Calculated properties

PtHg2 (P4/mmm) by PBE+D3 => ΔE_f -0.03 eV per atom [lab value: formation enthalpy = -44.4 kJ/mol (quoted)]
cubic Y2O3 by PBE0 => ΔE_f -3.74 eV per atom [lab value: formation enthalpy = -1905.3 kJ/mol (298 K)]
rhombohedral CrBr3 by PBE+D3 (remark: D3 may have made this false) => ΔE_f -0.81 eV per atom [lab value: formation enthalpy = -427 kJ/mol, or -1.11 eV/atom (298 K)]
Y5Sn3 (P63/mcm) by optB86b-vdW => volume 28.0 Å³ per atom [lab value: volume = 28.03 Å³/atom (diffraction)]